## SnPtS4 in P-3m1, +1% biaxial strain in the (0001) plane
PBE+D3(BJ) results
a-axis length: 3.650 Å
c: 10.49 Å
mass per unit volume: 6.062 g/cm^3
average nearest-neighbor distance ⟨dNN⟩: 2.494 Å
distance from platinum to the closest atom in its first coordination shell: 2.410 Å
d_max from Pt to its first coordination shell: 2.410 Å

## Hg₂TeO₃ in #28
r2SCAN+D3(BJ) results
a-axis length: 11.28 Å
b: 5.873 Å
c: 3.556 Å
mass per unit volume: 8.131 g/cm^3
average nearest-neighbor distance ⟨dNN⟩: 1.988 Å
distance from oxygen to the closest atom in its first coordination shell: 1.861 Å
expt.: a = 10.576, b = 5.958, c = 3.749 Å (diffraction, on the paper's own axes), density 8.108 g/cm³ (magnolite, calculated from X-ray cell)

## InSn₅ in #22, +2% biaxial strain in the (001) plane
DFT-PBE results
a-axis length: 3.292 Å
b: 8.524 Å
c: 24.80 Å
mass per unit volume: 6.761 g/cm^3
average nearest-neighbor distance ⟨dNN⟩: 3.072 Å
distance from indium to the closest atom in its first coordination shell: 3.083 Å

## Ca2CoWS6 in Fm-3m, at 8 GPa
DFT-PBE results
a-axis length: 9.049 Å
mass per unit volume: 4.619 g/cm^3
average nearest-neighbor distance ⟨dNN⟩: 2.415 Å
mean distance d_avg of the 12 nearest atoms from the Ca site: 3.200 Å

## MgSnO₂ in #99, at 2 GPa
PBE+D3(BJ) results
a-axis length: 3.841 Å
c: 4.306 Å
mass per unit volume: 4.575 g/cm^3
average nearest-neighbor distance ⟨dNN⟩: 2.049 Å
mean distance d_avg of the 4 nearest atoms from the Mg site: 1.997 Å

## Hf₅Zr₃N₈ in #8, -1% uniaxial strain along [010]
DFT-PBEsol results
a-axis length: 10.63 Å
b: 3.160 Å
c: 11.09 Å
mass per unit volume: 11.58 g/cm^3
average nearest-neighbor distance ⟨dNN⟩: 2.236 Å
distance from zirconium to the closest atom in its first coordination shell: 2.262 Å

## LaCo12B6 in R-3m
DFT-PBE results
a-axis length: 9.448 Å
c: 7.445 Å
expt.: a = 9.499, c = 7.489 Å (SrNi12B6 type, 200 K)

## Cd2SeTe in P3m1, -0.8% biaxial strain in the (0001) plane
DFT-PBEsol results
a-axis length: 4.398 Å
c: 7.306 Å
mass per unit volume: 5.854 g/cm^3
average nearest-neighbor distance ⟨dNN⟩: 2.668 Å
distance from tellurium to the closest atom in its first coordination shell: 2.757 Å
d_max from Te to its first coordination shell: 2.801 Å